Calculated properties

crystal & space group & case & method & computed band gap [eV] & experimental value \\
\hline
chalcopyrite ZnGeP2 & I-42d & (110) surface, 3.9 Å film & PBE+D3 & 1.34 & bulk ZnGeP2 (chalcopyrite, I-42d): band gap 2.2 eV (0 K, direct) \\
CaSbAsO6 & P312 & - & HSE06@PBE & 5.04 & - \\
lithium zinc antimonide (LiZnSb) & P6_3mc & (11-20) surface, 4.3 Å film & DFT-PBE & 0.97 & - \\
α-gallium sesquioxide & - & (0001) surface, 4.5 Å film & DFT-r2SCAN & 2.87 & bulk Ga2O3 (α, corundum, R-3c): band gap 5.1 eV \\
Hf4S4TeSe3 & - & 2D form & DFT-HSE06 & 1.04 & - \\
ordered Ga0.8Al0.2N & I-4 & (100) surface, 14.1 Å film & HSE06@PBE & 0.77 & Ga0.8Al0.2N (alloy, P63mc): optical gap 3.88 eV (film, n-type, on sapphire, from transmission cut-off near 320 nm, nominal composition, optical transmission) \\
CdZnSSe & P3m1 & - & PBE0@PBE & 2.71 & Cd0.5Zn0.5S0.5Se0.5 (wurtzite, P63mc): band gap 2.45 eV (film, 300 K, optical transmission) \\
MgCd4SSe4 & Imm2 & - & DFT-PBEsol & 0.83 & - \\
PbFBr & P4/nmm & (100) surface, 4.1 Å film & DFT-PBEsol & 3.40 & - \\
titanium(IV) oxide(B) & - & - & SCAN & 3.17 & band gap 3.0 eV (TiO2 (B), n-type) \\
AlGa5As6 & P31m & - & DFT-PBEsol & 0.56 & - \\
β-gallium monosulfide & P6_3/mmc & 2D form, 2 layers & PBE0@PBE & 3.46 & GaS (hexagonal layered, P63/mmc): optical gap 3.02 eV (few layers, film, 2 layers, UV-visible absorption spectroscopy) \\
WVSe3S & - & sheet & DFT-r2SCAN & 0.00 & - \\
AlAsO4 & P3121 & - & HSEsol & 5.78 & - \\
SnSb2Te4 & R-3m & sheet, 2 layers & LDA (VWN) & 0.32 & - \\
ordered CaAs0.5P2.5 & Cm & - & TPSS & 0.00 & - \\